Simulation summary

| compound | space group | functional | remark | calculated bandgap [eV] | experiment |
|---|---|---|---|---|---|
| SbSeBr | Pnma | HSE | - | 1.89 | band gap 1.84 eV (SbSI type) |
| spinel zinc aluminum selenide | - | HSE | - | 2.49 | ZnAl2Se4 (I-4): band gap 3.52 eV (13 K, optical energy gap) |
| monoclinic sodium antimony disulfide | C2/c, no. 15 | DD-r2SCANH with spin-orbit coupling | - | 1.93 | optical gap 1.73 eV (at room temperature, by diffuse reflectance, on a powder) |
| BI3 (boron iodide) | P63/mmc, no. 194 | r2SCAN+D4 | - | 2.43 | - |
| Tl2Cu2HfTe4 | C222, no. 21 | HSE | - | 1.21 | - |
| NiSeS | P213, no. 198 | r²SCAN | - | 0.50 | - |
| AgCuHgI2Br2 | C2, no. 5 | DD-r2SCANH with spin-orbit coupling | - | 1.93 | - |
| Li2GeTe2 | Pmn21, no. 31 | HSE | - | 1.22 | - |
| BaAs3 | C2/m, no. 12 | r2SCAN+rVV10 | - | 0.00 | - |
| Tl3TaO4 | P63/m, no. 176 | r²SCAN | - | 2.24 | - |
| SrSbSeF | C2/m, no. 12 | rev-vdW-DF2 | - | 0.00 | - |
| LiZn12 | I4/mmm, no. 139 | r²SCAN | - | 0.00 | - |
| Ti2Mo | I4/mmm, no. 139 | r²SCAN | - | 0.00 | - |
| Li2HgO2 | I4/mmm, no. 139 | G0W0 with spin-orbit coupling | - | 2.23 | - |
| InI3 | P21/c | r2SCAN+rVV10 | - | 2.50 | optical gap 2.71 eV (from a Tauc plot for indirect transitions, at an unstated temperature, by diffuse reflectance, on a powder) |
| KDyTi2O6 | Pmc21, no. 26 | HSE | 4f levels left out | 4.18 | - |
| CaMn2P2 | P-3m1, no. 164 | HSE | - | 0.78 | - |
| Cs2NaGaAs2 | Ibam, no. 72 | DD-RSH-CAM with spin-orbit coupling | - | 2.11 | - |
| SrYAl2Si2 | P63/mmc, no. 194 | r²SCAN | - | 0.00 | - |
| NaCaTi2VSiO10 | C2 | r²SCAN | - | 3.20 | - |
| Rb2InCrI6 | P-1, no. 2 | HSE | - | 0.95 | - |
| AgAlI4 | I41/a, no. 88 | r2SCAN+rVV10 | - | 3.18 | - |
| wurtzite-stannite Cu2HgSiS4 | - | HSE | - | 1.69 | - |
| TbZrSb | I4/mmm, no. 139 | r²SCAN | 4f levels left out | 0.00 | - |